GGA-PBEsol run on trigonal GaInAsSb (P3m1), (11-20) plane strained biaxially by +1.5% finished: average volume per atom = 29.0 A^3/atom
GGA-PBEsol run on tetragonal CdGeBi2 (I-42d) finished: average volume per atom = 34.2 A^3/atom
GGA-PBEsol run on cubic Cs3TeO4F (P-43m) finished: average volume per atom = 25.7 A^3/atom
r²SCAN run on orthorhombic Ta2WNb3 (Amm2) finished: average volume per atom = 17.6 A^3/atom
optB88-vdW run on cubic Hg4Te3Se (P-43m) finished: average volume per atom = 33.6 A^3/atom
r²SCAN run on rhombohedral Ba2LaTaO6 (R-3) finished: average volume per atom = 16.2 A^3/atom
GGA-PBEsol run on tetragonal MgAg2GeS4 (I-4) finished: average volume per atom = 21.7 A^3/atom
GGA-PBEsol run on wurtzite SiGe (P63mc), +1.2% biaxial strain in the (0001) plane finished: average volume per atom = 21.6 A^3/atom
GGA-PBEsol run on ZrMoN2 (P-6) finished: average volume per atom = 11.5 A^3/atom
GGA-PBEsol run on orthorhombic Fe4SbAs (Imma) finished: average volume per atom = 13.9 A^3/atom
GGA-PBEsol run on tetragonal MgGa2SiN4 (I-42m), at a pressure of 6 GPa finished: average volume per atom = 10.6 A^3/atom
PET-OMat-S (machine-learned potential) run on monoclinic BaSr2CaSe3S (Pm) finished: average volume per atom = 30.9 A^3/atom
BEEF-vdW run on tetragonal Ca3MgCu2 (P4/mmm), (100) plane strained biaxially by +0.5% finished: average volume per atom = 26.3 A^3/atom
MACE-MPA-0 (machine-learned potential) run on trigonal GaPbIO6 (P312), (0001) plane strained biaxially by +0.5% finished: average volume per atom = 14.7 A^3/atom
r²SCAN run on rhombohedral CoPt3Al4 (R3), at a pressure of 6 GPa finished: average volume per atom = 13.5 A^3/atom
vdW-DF3-opt2 run on monoclinic In3SeS (P2/m) finished: average volume per atom = 25.9 A^3/atom
GGA-PBEsol run on tetragonal MgCdZn2S4 (P-42m) finished: average volume per atom = 21.3 A^3/atom
r²SCAN run on Ti2AlN (P63/mmc), -1% uniaxial strain along [1-100] finished: average volume per atom = 13.0 A^3/atom
HSE run on cubic Pt4Si5Ge3 (P-43m) finished: average volume per atom = 16.7 A^3/atom
MACE-MPA-0 (machine-learned potential) run on hexagonal YAg (P6_3/mmc) finished: average volume per atom = 27.6 A^3/atom; vs experiment: YAg (Pm-3m): volume = 23.70 Å³/atom (diffraction)
GGA-PBEsol run on tetragonal Fe5SiAs (P4/mmm), (001) plane strained biaxially by -1% finished: average volume per atom = 11.9 A^3/atom
r²SCAN run on B2 LaIn finished: average volume per atom = 31.0 A^3/atom
r²SCAN run on orthorhombic Zr3NiO (Cmcm), (010) plane strained biaxially by +1.5% finished: average volume per atom = 16.3 A^3/atom
HSE run on triclinic Cs3ZnF6 (P-1) finished: average volume per atom = 21.2 A^3/atom